{"formula": "Co5Ni", "sg": "P2/m", "xc": "HISS", "remark": "doubtful: the cell isn't fully relaxed", "density of states within about 0.2 eV of the Fermi energy [states/eV per atom]": 0.103, "electron spin polarization in an energy window around EF [%]": 86.89, "largest single-site spin moment (m_max) [μB]": 2.378}
{"formula": "rock-salt SnSe", "sg": "Fm-3m", "case": "-1.2% uniaxial strain along [110]", "lab value": "unstrained SnSe (Fm-3m): volume 27.27 Å³/atom (diffraction)", "xc": "BEEF-vdW", "mean atomic volume [Å³/atom]": 29}
{"formula": "Pt2TaMg", "sg": "P4/mmm", "xc": "HSE03+SOC", "density of states within about 0.2 eV of the Fermi energy [states/eV per atom]": 0.308, "⟨vF⟩ [10⁵ m/s]": 6.999}
{"formula": "CdMgSTe", "sg": "R3m", "xc": "DFT-HSE06", "calculated lowest direct bandgap [eV]": 1.601}
{"formula": "Hg4ZnSe4Te", "sg": "Imm2", "xc": "DFT-PBEsol", "remark": "without LO-TO splitting", "ω_max(Γ) [cm⁻¹]": 189}
{"formula": "GaInYSc", "sg": "P4mm", "case": "on the lattice of LaYInGa", "xc": "DFT-r2SCAN", "ab-plane electron-phonon resistivity at 300 K [micro-ohm cm]": 55.17, "e-ph resistivity at 300 K (I ∥ c) [micro-ohm cm]": 62.65, "λ": 0.689, "conduction-electron mean free path at 300 K [nm]": 3.174}
{"formula": "LiRbS", "sg": "P4/nmm", "xc": "rSCAN", "calculated band gap Eg [eV]": 3.3}
{"formula": "HgZn3S3Te", "sg": "P3m1", "xc": "r2SCAN+D4", "mean atomic volume [Å³/atom]": 23}
{"formula": "In3B2P3As2", "sg": "Imm2", "xc": "BEEF-vdW", "mean atomic volume [Å³/atom]": 21}
{"formula": "Pb2GeSn", "sg": "Pmm2", "xc": "PET-OMAD-S (machine-learned potential)", "remark": "without LO-TO splitting", "ω_max(Γ) [cm⁻¹]": 194}
{"formula": "tetragonal NbSrO3", "xc": "PBEsol+DMFT", "largest screened d-shell local moment in the paramagnetic phase [μB]": 0.163, "maximum equal-time d-shell moment [μB]": 1.494, "mass enhancement m*/m": 1.227}
{"formula": "Hf2InAl", "sg": "I-4m2", "xc": "DFT-r2SCAN", "mean atomic volume [Å³/atom]": 20}
{"formula": "CuYS2", "sg": "P2/m", "xc": "DFT (LDA)", "calculated lowest direct bandgap [eV]": 1.453}
{"formula": "Zn3MgS2Se2", "sg": "R3m", "case": "-1% uniaxial strain along [0001]", "xc": "DFT-r2SCAN", "mean transverse normal strain [%]": 0.258}
{"formula": "CdCs2GeS4", "sg": "I-4", "xc": "DFT-PBEsol", "formation energy per atom [eV atom⁻¹]": -0.9}
{"formula": "ZnCr2", "sg": "I4/mmm", "case": "on the lattice of Cr2Al", "xc": "DFT-HSE06", "density of states within about 0.2 eV of the Fermi energy [states/eV per atom]": 0.404, "⟨vF⟩ [10⁵ m/s]": 3.611}